Simulation summary

MoAu6Al in P4/mmm by rev-vdW-DF2 (remark: not the ground state; doubtful: the run may have ended in a false, metastable or unconverged electronic or spin state) -> magnetic moment 0.0 μ_B/atom
barium iron bismuth oxide (Ba3FeBi2O9) in #164, P = 3 GPa by DFT-r2SCAN -> magnetic moment 0.3 μ_B/atom
L12 Fe3Ga in Pm-3m, +4.5% shear strain between [001] and [110] by DFT (LDA) -> magnetic moment 1.7 μ_B/atom
L10 FeCo in #123 by DFT-HSE06 -> magnetic moment 0.9 μ_B/atom [expt.: FeCo (Pm-3m): net moment 2.42 μB/atom (at room temperature, by vibrating sample magnetometry, on an annealed powder)]
RuCs2ClBr5 in #107 by OFR2 -> magnetic moment 0.2 μ_B/atom
MnFeO3 in R3 by MS1 -> magnetic moment 0.7 μ_B/atom
niobium rhodium bismuth antimonide (Nb2Rh2BiSb) in #115 by DFT-PBEsol -> magnetic moment 0.3 μ_B/atom
Au2Pt4MnMgN2 in #139 by HISS (remark: not the ground state) -> magnetic moment 0.4 μ_B/atom
yttrium manganese germanide (YMn2Ge2) in #139 by DFT-PBEsol -> magnetic moment 0.8 μ_B/atom
iron telluride (FeTe) in #194 by DFT-PBEsol -> magnetic moment 0.7 μ_B/atom
FeIr2Al3 in P4/mmm by DFT-HSE06 -> magnetic moment 0.0 μ_B/atom
intermetallic PdCo8 in #139, +1% biaxial strain parallel to (001) by DFT-r2SCAN -> magnetic moment 1.7 μ_B/atom
intermetallic Mg2Co3Ga in #166 by r²SCAN+rVV10 -> magnetic moment 0.7 μ_B/atom
La6IrO12 in R-3, +2.4% uniaxial strain along [0001] by MGGAC -> magnetic moment 0.1 μ_B/atom
lanthanum cobalt nickel arsenide (LaCoNiAs2) in #119, -3% strain along the [001] axis, no transverse cell relaxation by optB86b-vdW -> magnetic moment 0.1 μ_B/atom
iron aluminum germanide (Fe2AlGe) in #123 by optB86b-vdW -> magnetic moment 0.0 μ_B/atom
intermetallic ZrTi2CuCd2 in #139, constrained to the ZrTi2CuIn2 lattice by HISS -> magnetic moment 0.6 μ_B/atom
intermetallic Ni6Au3Zn2Cu in #12 by rev-vdW-DF2 -> magnetic moment 0.1 μ_B/atom
MnFeZnAl3 in I4/mmm by DFT-HSE06 (remark: doubtful: it relaxed to a cell whose proportions differ from the given one's by over 8%) -> magnetic moment 1.0 μ_B/atom
CuF3 in C2/m, -0.8% biaxial strain in the (001) plane by r²SCAN+rVV10 -> magnetic moment 0.5 μ_B/atom
barium iron oxide (BaFe2O6) in #162 by r²SCAN+SOC (remark: not the ground state) -> magnetic moment 0.7 μ_B/atom
iron germanide (FeGe2) in #140, +0.8% biaxial strain parallel to (110) by DFT-r2SCAN -> magnetic moment 0.6 μ_B/atom
manganese cadmium selenide (MnCd3Se4) in #111, constrained to the MnHg3Se4 lattice by N12 -> magnetic moment 0.0 μ_B/atom
rutile MoO2 in P42/mnm by SCAN -> magnetic moment 0.7 μ_B/atom
intermetallic VAu in #129 by HISS (remark: doubtful: the cell isn't fully relaxed) -> magnetic moment 1.3 μ_B/atom
intermetallic Ti2Al5Ag in #38 by DFT-r2SCAN -> magnetic moment 0.1 μ_B/atom
Mn3N in P6322 by DFT-HSE06 (remark: not the ground state) -> magnetic moment 3.0 μ_B/atom
V2CrCo6Al3 in Immm by DFT-PBEsol -> magnetic moment 0.6 μ_B/atom
SmGaSe2 in Pm by mBEEF -> magnetic moment 1.3 μ_B/atom
intermetallic Fe4GaAlSn2 in #47 by PBEsol+SOC -> magnetic moment 0.1 μ_B/atom
intermetallic WCu5 in #155 by DFT-HSE06 -> magnetic moment 0.3 μ_B/atom
Hf2CrN3 in Immm, +1.5% biaxial strain in the (001) plane, other dimensions held by r²SCAN+rVV10 -> magnetic moment 0.4 μ_B/atom